DFT results

In2SnS (space group I-42d) by GGA-PBEsol => volume 30.5 Å³ per atom
Mo$_3$Cu (space group Pm-3n) by r2SCAN meta-GGA => volume 14.6 Å³ per atom
Fe$_2$Pd$_3$Pt$_3$ (space group Fmmm) by HSE06 hybrid DFT => volume 14.6 Å³ per atom
C32H22O2 (space group P21/c), at 2 GPa by rVV10 => volume 8.4 Å³ per atom [experiment: C32H22O2 (P21/c) at ambient pressure: volume = 9.72 Å³/atom (93 K, diffraction)]
WNi$_7$ (space group Fm-3m) by r2SCAN meta-GGA => volume 11.1 Å³ per atom
Ni$_3$B$_2$ (space group Immm) by GGA-PBEsol => volume 8.3 Å³ per atom
SrB$_2$PbO$_6$ (space group R-3), (0001)-plane biaxial strain: +3% by HSE06 hybrid DFT => volume 12.9 Å³ per atom
SnCl$_3$Br (space group Pmn2$_1$) by r2SCAN+D3(BJ) (remark: doubtful: two programs disagree under rev-vdW-DF2) => volume 32.4 Å³ per atom
Ti$_2$PdNiSi$_4$ (space group Pm), uniaxially strained by -3.6% along [010] by BEEF-vdW => volume 14.0 Å³ per atom
Ba$_3$RuFe$_2$Se$_9$ (space group P-3m1) by GGA-PBEsol => volume 23.5 Å³ per atom
Ba5Sr3Ca2Zn2 (space group I4mm), I4mm order with 47% unlike pairs by GGA-PBEsol => volume 44.6 Å³ per atom
chalcopyrite CdSnAs$_2$, uniaxially strained by +1% along [100] by r2SCAN meta-GGA => volume 28.5 Å³ per atom